Simulation summary

In₃As₂Sb (P3m1) by r²SCAN -> B0 51 GPa
CSi₉ (I4̄) by GFN1-xTB (tight binding) -> transverse wave speed cT in a polycrystalline solid 4.891 km/s, ΘD (elastic) 604.9 K
Ag₂LiScCl₆ (silver lithium scandium chloride) (Fm3̄m) by GGA-PBEsol -> me* 0.34 m_e
TiAl₃O₆ (titanium aluminum oxide) (R3) by MACE-MPA-0 (machine-learned potential) -> elastic stiffness constant C44 99.48 GPa
Sr₂PbTi₃O₉ (strontium lead titanium oxide) (P4/mmm), under an applied pressure of 4 GPa by LAK -> hole effective mass (harmonic mean over directions) 1.465 m_e
ErGa3 (Pm-3m), at 5 GPa by r²SCAN -> calculated band gap 0.00 eV
HfSSe (P3m1) by GW (G₀W₀@LDA) -> calculated minimum direct band gap 2.256 eV
YCaBaAsO₆ (F4̄3m) by GGA-PBE (remark: doubtful) -> hole effective mass (harmonic mean over directions) 1.354 m_e
SnPbSSe (Pmm2) by DFT-LDA (remark: doubtful; without LO-TO splitting) -> top zone-centre optical mode 108 1/cm
ordered Cd₀.₅Zn₀.₅Se (R3m) by PET-OMAD-S (machine-learned potential) (remark: without LO-TO splitting) -> top zone-centre optical mode 210 1/cm
dicopper sulfide (Cu₂S) (Pn3̄m) by r²SCAN -> Voigt–Reuss–Hill shear modulus 1.69 GPa, VRH Young's modulus 5.03 GPa, elastic stiffness constant C11 74.41 GPa, elastic stiffness constant C12 71.24 GPa, elastic stiffness constant C44 1.76 GPa
Zn₇HgSeTe₇ (Pm), +2% uniaxial strain parallel to [001] by r²SCAN -> unit-cell edge length a 7.446 angstrom, unit-cell parameter b 4.294 angstrom, c lattice constant 14.49 angstrom, theoretical density 5.846 g/cm^3, average nearest-neighbor distance 2.628 angstrom, shortest Te–neighbor distance in the first coordination shell 2.628 angstrom
CaAu2O4 (I41/a), on the lattice of SrAu2O4 by GGA-PBE -> calculated band gap 1.58 eV
tetragonal rutile tin(IV) oxide, +1% uniaxial strain parallel to [001] by DFT-LDA -> min. optical phonon freq. at Γ (imag. as negative) 55.98 1/cm
NaCrSe₂ (sodium chromium selenide) (R3̄m), (0001) biaxial strain, ε = +3% by DFT-LDA -> total magnetic moment per atom 0.75 μ_B/atom; vs experimental value: unstrained NaCrSe2 (R-3m): saturation moment per atom 0.75 μB (single crystal, in a saturating field, 2 K, SQUID magnetometry)
VNbO₄ (vanadium niobium oxide) (Pmma), +3% axial strain along [010] at fixed cross-section by DFT-LDA -> total magnetic moment per atom 0.27 μ_B/atom
TiTa (Pmm2) by PET-MAD-S 1.6 (machine-learned potential) -> cell volume per atom 17.5 Å³/atom
Li₆SbBi (R3̄m), (0001) biaxial strain, ε = +1% by r²SCAN -> cell volume per atom 18.4 Å³/atom
GaBNP (P6̄m2) by r2SCAN+D3(BJ) -> cell volume per atom 15.8 Å³/atom
GeSi₂ (C2/m), +1.2% uniaxial strain parallel to [100] by optB86b-vdW -> total energy per atom referenced to zero strain 1.461 meV atom⁻¹, uniaxial stress σ (positive in tension) 1.860 GPa
ordered Ta₀.₅Nb₀.₅Ru (P4mm) by PET-OMat-S (machine-learned potential) (remark: without LO-TO splitting) -> top zone-centre optical mode 205 1/cm
WNiSi (tungsten nickel silicide) (Amm2), under an applied pressure of 3 GPa by GGA-PBEsol -> mean density of states in a window of roughly ±0.4 eV centred on EF 0.586 states/eV per atom
K₂TaNbO₆ (potassium tantalum niobium oxide) (P4/mmm), (001) biaxial strain, ε = -1% by GGA-PBEsol -> unit-cell edge length a 3.948 angstrom, c lattice constant 8.007 angstrom, theoretical density 5.962 g/cm^3, average nearest-neighbor distance 2.143 angstrom, shortest Nb–neighbor distance in the first coordination shell 1.974 angstrom, longest Nb bond length in the first coordination shell 1.999 angstrom
GaAlO₃ (gallium aluminum oxide) (R32), under biaxial strain of -3.6% in the (101̄0) plane, other dimensions fixed by HSE06@PBE -> calculated minimum direct band gap 6.340 eV; vs experimental value: GaAlO3 (alloy, R-3c): band gap 6.45 eV (film, XPS energy-loss onset)